With HSE, we obtain for a (10$\bar{1}$0) slab of lithium indium diselenide (LiInSe$_{2}$) [R$\bar{3}$m] (5.6 Å thick layer) a calculated E$_{g}$ of 1.45 eV. Experimentally, bulk LiInSe2 (Pna21) has a band gap of 2.83 eV (300 K, UV-vis-NIR transmission).
With WC, we obtain for the (100) surface of Hg5S3Se2 [C2] (14.2 Å film) a calculated E$_{g}$ of 0.53 eV.
With HSE12s, we obtain for a (100) slab of Cr$_{4}$Ru [I4/m] (6.4 Å thick layer) a calculated E$_{g}$ of 0.00 eV.
Calculations on the (100) surface of Zn2ZrF8 [C2/m] (9.4 Å film) with HSE yield a calculated E$_{g}$ of 7.10 eV.
Calculations on a slab model of the (001) surface of sodium monophosphide (NaP) (thickness ~10 Å, Li replacing the outermost Na atoms) with TASK yield a calculated E$_{g}$ of 2.29 eV.
Calculations on a (001) slab of Cu$_{2}$Pt [I4$_{1}$/amd] (5.6 Å thick layer) with HSE yield a calculated E$_{g}$ of 0.00 eV.
Calculations on a (101) slab of TlSe-type thallium indium ditelluride [I4/mcm] (5.4 Å thick layer) with HSE yield a calculated E$_{g}$ of 1.51 eV. In the lab, bulk TlInTe2 (I4/mcm) shows a band gap of 0.86 eV (indirect).
With GGA-PBEsol, we obtain for a (110) slab of N$_{5}$Nb$_{2}$TiZr$_{2}$ [I4mm] (6.6 Å thick layer) a calculated E$_{g}$ of 0.00 eV.
With rev-vdW-DF2, we obtain for WMo2O8 [P-3m1] a calculated E$_{g}$ of 0.00 eV.
Calculations on a (11$\bar{2}$0) slab of C$_{2}$Hf$_{3}$N$_{2}$Zr [R3m] (8.1 Å thick layer) with HISS yield a calculated E$_{g}$ of 0.00 eV.
With HSE12s, we obtain for BaCaCdSb$_{2}$ [Cmc2$_{1}$] a calculated E$_{g}$ of 0.74 eV.
With HSE, we obtain for a (100) slab of IrO$_{3}$Sr$_{2}$ [Immm] (5.5 Å thick layer) a calculated E$_{g}$ of 0.00 eV.